DFT results

According to r2SCAN meta-GGA, the (2 0 -1) facet of InHgCuTe3 [Cm] has a surface energy per unit area of 0.29 J/m^2.
According to HSE06 hybrid DFT, Cs4IrO4 [C2/m] has a mean free path above which phonons carry half of the heat at 300 K (Boltzmann transport, HSE06) of 5.7 nm and a proportion of heat-carrying phonon scattering due to 4-phonon interactions at 300 K (Peierls-Boltzmann equation, HSE06 hybrid functional) of 19.0 %.
According to HSE06+D3, AgAsS2 [Pnma] has a formation energy per atom of -0.11 eV per atom.
According to r²SCAN+rVV10, Li2YSi2 [I4/mmm] has a formation energy per atom of -0.53 eV per atom.
According to r2SCAN meta-GGA, GaIn2As3 [I-4m2] has an average volume per atom of 26.5 Å³/atom.
At the r2SCAN meta-GGA level, WTa [Imma] shows a shear modulus G of 91 GPa and a Young's modulus of elasticity of 244 GPa.
According to r2SCAN meta-GGA, AlTi2C MAX phase [P63/mmc] has a B0 of 147 GPa. In the lab, it shows a bulk modulus of 144 GPa (polycrystal, ultrasonic speeds of sound).
According to r2SCAN meta-GGA, LuInO3 [P63cm] has a shear modulus G of 65 GPa and a Young's modulus of elasticity of 173 GPa.
At the r²SCAN+rVV10 level, PbLa2Te4 [C2/m] shows a shear modulus G of 13 GPa and a Young's modulus of elasticity of 35 GPa.
At the G₀W₀@r²SCAN level, PdSc [Fm-3m] shows an excited-electron lifetime at 2 eV from one-shot GW of 4.8 fs, an electron IMFP at 2 eV (G0W0) of 1.9 nm, an electron IMFP at 5 eV (G0W0) of 0.7 nm, a hot-hole lifetime at 2 eV (G0W0) of 5.6 fs and a G0W0 hole inelastic mean free path at 2 eV of 2.6 nm.
At the r²SCAN+rVV10 level, TlSc3O [Pm-3m] shows an average volume per atom of 17.3 Å³/atom.
According to r2SCAN meta-GGA, the (2 0 1) facet of Pt8Si2B [C2/m] has a surface energy per unit area of 1.79 J/m^2.
According to r2SCAN meta-GGA, V3NiS6 [P-1] has a total magnetic moment per atom of 0.30 μB/atom.
According to r2SCAN meta-GGA, Cd4TeSeS2 [I-4] (temperature: 300) has a c-axis lattice thermal conductivity at 300 K from the Boltzmann transport equation with r2SCAN of 4.80 W m-1 K-1.
At the r2SCAN meta-GGA level, ZrY2O5 [Pnma] shows a shear modulus G of 104 GPa and a Young's modulus of elasticity of 263 GPa.
According to r2SCAN meta-GGA, the (2 0 1) facet of ordered Ag2Te2.5S0.5 [Pmmn] has a vacuum work function of 5.23 eV.
According to r2SCAN meta-GGA, murdochite-type MnNi6O8 [Fm-3m] has a shear modulus G of 91 GPa and a Young's modulus of elasticity of 235 GPa.
At the r2SCAN meta-GGA level, Al2GeTe [I-42d] shows a B0 of 56 GPa.
At the r²SCAN+DMFT at 600 K with a fixed double counting level, tetragonal triiron boride [I-4] (double counting: fixed, bands: r2scan, kelvin: 600) shows a change in resistivity ρ on lowering the assumed scattering rate from Γ to Γ/10 of 7 % and a paramagnetic DMFT electronic thermal conductivity at 600 K of 15.9 W m-1 K-1.
According to AMSET without the carriers' screening of phonons (r²SCAN's bands fitted to HSE06's, with spin-orbit coupling), Ag2InGaS4 [I-4] has an AMSET hole drift mobility at T = 900 K of 3 cm² V⁻¹ s⁻¹, a peak thermoelectric power factor (PF) for holes calculated with AMSET at 900 K of 9.8 μW/(cm K²), a S (AMSET, p = 10¹⁹ cm⁻³, T = 900 K) of 549 μV/K, a peak p-type ZT at 900 K with an assumed lattice thermal conductivity of 0.62, an AMSET hole mobility along the second-best axis at 900 K of 3 cm² V⁻¹ s⁻¹ and a polar optical phonon scattering rate of holes in the pure crystal at 900 K of 341.0 per ps.
According to Boltzmann equation in PET-MAD, on a structure that the potential relaxed and DFT didn't, OsCa2H6 [Fm-3m] (temperature: 300) has an average κL at 300 K (MLIP, BTE) of 13.94 W m-1 K-1, a phonon thermal conductivity in the direction of highest conductivity at 300 K from Boltzmann transport calculations with an ML potential of 13.94 W m-1 K-1, a κL along the lowest-κ direction at 300 K (MLIP, BTE) of 13.94 W m-1 K-1, a lattice thermal conductivity anisotropy ratio κ_max/κ_min at 300 K (BTE, machine-learned potential) of 1.00, an isotopically pure mean κL at 300 K (MLIP, BTE) of 14.50 W m-1 K-1 and a MLIP-BTE average phonon linewidth normalized by frequency at 300 K of 3.12 %.
According to r2SCAN meta-GGA, In3CuP2S2 [P-4m2] has a ρ of 4.73 g/cm³, an E_hull (compound itself excluded from the hull) of 15 meV per atom and a cohesive energy of 3.47 eV per atom.
According to r2SCAN meta-GGA, AlZnSbTe [Pmm2] has an average volume per atom of 29.1 Å³/atom.
At the r2SCAN meta-GGA level, the (1 0 1) facet of In8CoY2 [P4/mmm] shows a surface energy per unit area of 0.93 J/m^2.
According to r2SCAN meta-GGA, the (0 4 1) facet of AlCr2B2 MAB phase has a surface energy per unit area of 2.28 J/m^2.
At the HSE06 hybrid DFT level, CaSnO3 [R-3] (temperature: 300) shows a lattice thermal conductivity along the most conductive direction at 300 K from the Boltzmann transport equation with HSE06 of 13.32 W m-1 K-1, an average isotopically pure lattice thermal conductivity at 300 K (BTE, HSE06) of 12.10 W m-1 K-1, a proportion of heat-carrying phonon scattering due to 4-phonon interactions at 300 K (Peierls-Boltzmann equation, HSE06 hybrid functional) of 3.4 %, a mean free path above which phonons carry half of the heat at 300 K (Boltzmann transport, HSE06) of 68.6 nm, a HSE06 lattice thermal conductivity in the a direction at 300 K from the phonon BTE of 13.32 W m-1 K-1 and a b-axis lattice thermal conductivity at 300 K (HSE06, phonon BTE) of 13.32 W m-1 K-1. When CaSnO3 (Pnma) is measured, the thermal conductivity is 0.0327 W/(cm K) (318.7 K, specimen density 5.08 g/cm3, 0.57% water absorption).
According to r²SCAN+U, MnSrO2Br [Cmcm] has a total magnetic moment per atom of 0.00 μB/atom.
According to HSE06 hybrid DFT, ZrP2Se6 [R3] has a calculated bandgap of 2.26 eV.
According to r²SCAN+rVV10, the (100) surface of SrBi2Ta2O9 [I4/mmm] has a surface energy per unit area of 1.27 J/m^2.
At the Boltzmann transport with scattering in proportion to the density of states (r²SCAN's bands fitted to HSE06's, with spin-orbit coupling) level, Bi4Te3Se3 [R3m] (temperature: 600, bands: hse06) shows an undoped Seebeck coefficient at 600 K (scattering rate proportional to the DOS) of -136 μV/K.
At the r²SCAN+rVV10 level, In2CuAsTe2 [I-4m2] shows a ρ of 5.90 g/cm³, an E_hull (compound itself excluded from the hull) of 2 meV per atom and a cohesive energy of 3.25 eV per atom.
At the r²SCAN+U level, Mo3FeCs4O12 [Cc] shows an average volume per atom of 20.9 Å³/atom.